We ran r²SCAN on the (110) surface of Ge2N2O in Cmc21 (14.8 Å film) and found that its ionization potential is 6.82 eV.

We ran PBEsol on a H_i (q = 0) center in Sb4Te5Se in P1, triclinic (relative to the pure elements, supercell of 30 atoms) and found that its E_f is 0.84 eV.

When an As_O center (site 4 of 6) in La3YO6 in P3m1, trigonal (1 of 18 replaced) is calculated with PBEsol, the substitution energy is 6.74 eV.

When a H_i (q = 0) center in Sn2S2SeTe in P3m1, trigonal (cell size N_atoms = 36) is calculated with r2SCAN+rVV10, the density of electronic states g(E) within roughly 0.4 eV on either side of the Fermi level is 0.220 states/eV per atom.

When the (11-20) facet of SiC (silicon carbide) in R-3m, rhombohedral (9.3 Å thick layer) is calculated with PBE, the specific surface energy is 2.37 J/m2. In the lab, SiC (phase not stated) shows a mean surface energy of 2.8 J/m² (ceramic).

We ran LDA on a two-dimensional crystal of Pt2SSe3 in P2/m, monoclinic (1 ML) and found that its electron affinity χ is 4.73 eV.

We ran PBEsol on NaLi3PbO4 in P-1, triclinic (remark: doubtful: a reported test of magnetic order or of stability may not show what is said of it) and found that its average volume per atom is 11.1 Å³/atom.

We ran PBE on the (100) facet of NaBiS2 (sodium bismuth sulfide) in Fdd2, orthorhombic (6.1 Å thick layer) and found that its theoretical electronic band gap is 0.86 eV. In experiments on NaBiS2 (alloy, Fm-3m), the band gap is 1.4 eV (nanostructure, optical absorption).

When bcc Fe in Im-3m is calculated with PBEsol, the total magnetization of the cell is 33.25 μB and the largest local magnetic moment (spin contribution) is 2.103 μB. Measurements on it find an ordered moment of 2.2 μB (for Fe, polarized neutron diffraction).

When Pt3Au in C2/c is calculated with PBE, the average volume per atom is 16.2 Å³/atom.

We ran PBE on a Zn_Ni center in PdNi2 in I4/mmm, tetragonal (1 of 18 replaced) and found that its density of electronic states g(E) within roughly 0.4 eV on either side of the Fermi level is 1.431 states/eV per atom, its spin polarisation in the vicinity of the Fermi level is -60.94 %, its total magnetization of the cell is 13.32 μB and its largest local magnetic moment (spin contribution) is 0.740 μB.

When a v_Hf (q = 0) center (site 2 of 2) in HfC (hafnium carbide) in P63mc, hexagonal (cell size N_atoms = 32) is calculated with PBE, the average outward breathing displacement of the defect's nearest neighbours is 0.266 Å and the largest atomic shift in the host crystal is 0.603 Å.